Simulation summary

TaMo, slab cut parallel to the (010) plane, about 9 Å thick ({110} on the underlying cubic axes) by DFT-PBEsol -> work function 4.7 eV
WGeSi [I4mm], (100) surface, 6.5 Å film by r2SCAN+SOC -> work function 4.9 eV
CoNiGeSi [P21], (100) facet, 9.0 Å film by PW91 -> work function 4.6 eV
L12 Au3Cu, (111) facet, 6.9 Å film by DFT-PBE (remark: doubtful: the k-mesh, or the interpolation on it, may be too coarse) -> work function 5.2 eV
YIn3, slab cut parallel to the (111) plane, about 10 Å thick, with Al for the outermost In by DFT-PBE -> work function 3.8 eV
epsilon-FeSi [P213], (001) surface, 11.1 Å film by DFT-r2SCAN -> work function 4.3 eV
IrPd2NiGe2 [P-4m2], (001) facet, 19.1 Å film by DFT-PBE -> work function 4.6 eV
Cu2InAl3 [Fmm2], (110) facet, 8.6 Å film by WC -> work function 4.1 eV
CoAg [P-6m2], (11-20) facet, 6.7 Å film by DFT-PBE -> work function 4.1 eV
Mn3Ir [P63/mmc], (0001) facet, 4.0 Å film by DFT-PBE (remark: doubtful) -> work function 5.0 eV
RuFe, slab cut parallel to the (110) plane, about 8 Å thick, with Rh for the outermost Ru by DFT-PBE -> work function 4.8 eV
NiAl [R-3m], (10-10) facet, 6.2 Å film by DFT-PBE -> work function 4.4 eV; vs experiment: NiAl (CsCl structure (B2), Pm-3m): work function = 4.81 eV ((110) face, photoemission low-energy cutoff)
FeCoB2 [Pmn21], (100) facet, 9.0 Å film by DFT-PBE -> work function 5.0 eV
HfPtSe2Te2, Ti replacing Hf in a sheet, 1 in 6 by DFT (LDA) (remark: doubtful) -> work function 4.5 eV
rock-salt ZrN [Fm-3m], (110) facet, 9.7 Å film by DFT-PBE -> work function 2.6 eV; vs experiment: ZrN (Fm-3m): work function = 3.9 eV
WSSe [R3m], ultrathin sheet, 4 layers by DFT (LDA) (remark: doubtful) -> work function 5.8 eV
Y4C4I3Br, ultrathin sheet by DFT-PBE (remark: doubtful) -> work function 4.4 eV
NiZnGaBi [P3m1], (11-20) surface, 6.1 Å film by RPBE -> work function 4.1 eV
Nb2STe3, ultrathin sheet by DFT-r2SCAN (remark: doubtful) -> work function 5.3 eV
fcc Cu, (001) facet, 14.3 Å film by BLYP -> work function 4.3 eV; vs experiment: work function = 4.6 eV (single crystal, (001) face)
NaHg, slab cut parallel to the (001) plane, about 8 Å thick, with Au for the outermost Hg by DFT-PBE -> work function 3.1 eV
Ti3WTe6S2, ultrathin sheet by DFT-r2SCAN (remark: doubtful) -> work function 5.0 eV
L10 PdPt [P4/mmm], (101) surface, 11.4 Å film by DFT-PBE -> work function 5.4 eV
LiAg [R-3m], (10-10) facet, 5.1 Å film by DFT-PBEsol -> work function 3.7 eV